First-principles data

Compound & Space group & Case & Functional & Remark & Result & lab value \\
\hline
fluorite CeO2 & - & - & rVV10 & - & calculated lowest direct bandgap 1.86 eV & smallest direct gap 3.27 eV (cubic fluorite, powder, UV-vis absorption) \\
CsPbI2Br & Pnma & - & r2SCAN meta-GGA & - & cell length a 9.027 Å; unit cell dimension b 11.706 Å; lattice parameter c 8.708 Å & - \\
δ-AlO(OH) & Pmn21, No. 31 & - & revTPSS & - & calculated lowest direct bandgap 5.84 eV & - \\
rock salt SrS & - & - & BLYP & - & cell length a 6.143 Å & a = 6.02 Å (cubic) \\
PbVO3Cl & Pnma & - & vdW-DF2 & - & cell length a 10.495 Å; unit cell dimension b 5.414 Å; lattice parameter c 7.409 Å & a = 10.022, b = 5.288, c = 7.171 Å (single crystal, 153 K, single-crystal X-ray diffraction, on the paper's own axes) \\
alpha-Cd3P2 & P42/nmc, No. 137 & structure relaxed at the r²SCAN level & r²SCAN with spin-orbit coupling & - & calculated lowest direct bandgap 0.37 eV & band gap 0.5 eV (tetragonal, approximate value) \\
SbTeI & C2/m, No. 12 & cell and ions relaxed in r2SCAN+rVV10 & HISS & - & calculated VBM–CBM gap 1.35 eV & SbTeI (phase not stated): optical gap 1.25 eV (along c, E parallel to c) \\
TlSe-type TlS & - & - & r²SCAN-L & - & formation enthalpy -0.34 eV atom⁻¹ & formation enthalpy -52.72 kJ/mol (298 K) \\
CdI2-type MgI2 & - & - & B3LYP & it relaxed far from the starting structure & cell length a 4.264 Å; lattice parameter c 11.267 Å & a = 4.14, c = 6.9 Å (CdI2 type) \\
γ-CuI & F-43m, No. 216 & - & B3LYP & without LO-TO splitting & ω_max(Γ) 103 cm⁻¹ & highest zone-centre phonon 133 cm⁻¹ (single crystal, 80 K, Raman) \\
cesium cerium cadmium selenide (CsCeCdSe3) & Cmcm, No. 63 & - & r²SCANh & - & calculated VBM–CBM gap 2.72 eV & band gap 2.4 eV (orthorhombic) \\
Th3P4-type Nd3Te4 & - & - & optB86b-vdW & - & atomic volume 30.4 A^3/atom & volume 29.95 Å³/atom (diffraction) \\
antifluorite Li2O & - & - & r2SCAN meta-GGA & - & calculated lowest direct bandgap 6.20 eV & - \\
ThOS & P4/nmm & - & SCAN & - & calculated lowest direct bandgap 1.52 eV & band gap 2.22 eV (single crystal, single-crystal optical absorption) \\
orpiment (As2S3) & P21/c & - & optB86b-vdW & - & atomic volume 22.9 A^3/atom & volume 23.14 Å³/atom (diffraction) \\
cubic RbBH4 & F-43m, No. 216 & - & MS2 & - & cell length a 6.915 Å & - \\
orthorhombic CuFe2S3 & - & - & PBE0 & - & cell length a 6.307 Å; unit cell dimension b 11.215 Å; lattice parameter c 6.539 Å & a = 6.234, b = 11.12, c = 6.468 Å (diffraction, on the paper's own axes) \\
C15 NbCo2 & Fd-3m & - & rVV10 & - & formation enthalpy -0.17 eV atom⁻¹ & formation enthalpy -0.198 eV/atom (298 K) \\
rock salt ZrN & - & - & RPBE & - & B0 238 GPa & bulk modulus 248 GPa \\
GdRh & Pm-3m & - & HSEsol & - & formation enthalpy -0.88 eV atom⁻¹ & formation enthalpy -140 kJ/mol (298 K, high temperature calorimetry) \\
FeSiO3 & Pbca, No. 61 & - & PBE+U & - & isotropic shear modulus 44.3 GPa; isotropic Young's modulus 109 GPa; isotropic Poisson's ratio 0.228; C11 119 GPa; C12 36.5 GPa; C13 23.3 GPa & shear modulus 54 GPa (ferrosilite), Poisson's ratio 0.28 (295 K, Voigt-Reuss-Hill average of measured elastic constants) \\
C15 ZrZn2 & Fd-3m & - & r²SCAN+rVV10 & - & compressional wave velocity vp 5.39 km/s; transverse sound velocity vt 3.17 km/s; Debye temperature (ΘD) 412 K & Debye temperature 327 K (cubic Laves phase, MgCu2 type, polycrystal, calorimetric, at 0 K, zero field) \\
inverse Heusler Fe2CoSi & F-43m & - & revPBE & - & total magnetic moment per atom 1.25 μ_B/atom & saturation moment per atom 1.248 μB (inverse Heusler Xa (Hg2CuTi type)) \\
zinc-blende ZnSe & F-43m & - & PET-OMat (a learned potential that was trained on PBE), at its own relaxed structure and not DFT's & - & atomic volume 23.6 A^3/atom & volume 22.55 Å³/atom (diffraction) \\